Simulation summary

According to GW (G0W0 from PBE), hafnium silicate (R-3m) has a theoretical smallest valence-to-conduction band gap at the same k-point of 7.038 eV.
According to HSEsol, MgZn2O3 (P-3m1) (at 12 GPa) has a theoretical bandgap of 3.82 eV. As measured, MgZn2O3 (alloy, P63mc) has a band gap of 3.99 eV (film, optical transmission).
At the rev-vdW-DF2 level, a two-dimensional (2D) nanosheet of SnGeSb4Te8 (uniaxial strain of +1% parallel to the shortest primitive vector) shows an E_vac − E_CBM of 4.32 eV.
According to PBE, tungsten has a C44 of 146.3 GPa, a VRH Poisson's ratio of 0.287, a longitudinal sound speed in the polycrystalline material of 5.169 km s⁻¹, a vt (polycrystal) of 2.822 km s⁻¹ and an elastic Debye temperature θD of 371.8 K. In experiments on it, the C44 is 160.8 GPa (295 K, ultrasonic interferometry), the Poisson's ratio is 0.28 (polycrystal, 295 K), the longitudinal speed of sound is 5220 m/s, or 5.22 km/s (298 K, annealed), the transverse speed of sound is 2.86 km/s (298 K) and the Debye temperature is 315 K (calorimetric, fit at T near theta/2).
At the PET-MAD-S 1.6 (machine-learned potential) level, ordered PbS0.5Se0.5 (R-3m) (under biaxial strain of +4.5% in the (0001) plane, other dimensions fixed) (remark: without LO-TO splitting) shows a highest phonon wavenumber at q = 0 (without LO–TO splitting) of 168 cm-1.
According to r2SCAN+rVV10, Sn2Ge2SSe3 (Pm) (+3% biaxial strain in the (001) plane, other dimensions held) (remark: doubtful) has an electron effective mass m* of 0.34 mₑ.
According to PW91, CrTaN2 (Imm2) has a density of states N(E) averaged over approximately EF ± 0.2 eV of 0.526 states/eV per atom, an average Fermi velocity of 2.160 10⁵ m/s, a spin polarization P close to the Fermi level of 67.65 % and a maximum atom-resolved spin moment of 0.993 μ_B.
According to HSE03, a two-dimensional (2D) nanosheet of BiSbSe3 (isotropic in-plane strain of +4.8%) (remark: doubtful) has an E_vac − E_CBM of 5.56 eV.